CaHBr (P4/nmm): calculated and measured properties

Lattice constant c. Measurements give 7.9 Å (powder, Guinier X-ray diffraction). Calculations give 7.778 Å with PBE+D3(BJ).

Lattice constant a. Experiment gives 3.85 Å (PbFCl type), 3.858 Å (PbFCl type) and 3.871 Å (powder, Guinier X-ray diffraction). Calculations give 3.824 Å with PBE+D3(BJ).

Density. In the lab it is 3.38 g/cm³ (PbClF type, 298 K). Calculations give 3.47 g/cm³ with r2SCAN+rVV10, 3.66 g/cm³ with HSE06+D3, 3.49 g/cm³ with optB86b-vdW, 3.32 g/cm³ with r2SCAN, 3.01 g/cm³ with PBE, 3.532 g/cm³ with PBE+D3(BJ) and 3.47 g/cm³ with rev-vdW-DF2.

Volume. Experiment gives 19.62 Å³/atom (diffraction). Calculations give 19.17 Å³/atom with SevenNet-l3i5+D3(BJ) (machine-learned potential), 19.3 Å³/atom with rev-vdW-DF2, 17.62 Å³/atom with LDA, 20.17 Å³/atom with r2SCAN, 22.23 Å³/atom with PBE, 18.96 Å³/atom with PBE+D3(BJ), 19.59 Å³/atom with PBE+D3, 19.28 Å³/atom with r2SCAN+rVV10, 17.49 Å³/atom with PET-OMAD-S+D3(BJ) (machine-learned potential), 19.2 Å³/atom with optB86b-vdW, 18.32 Å³/atom with HSE06+D3 and 19.27 Å³/atom with r2SCAN+D3(BJ).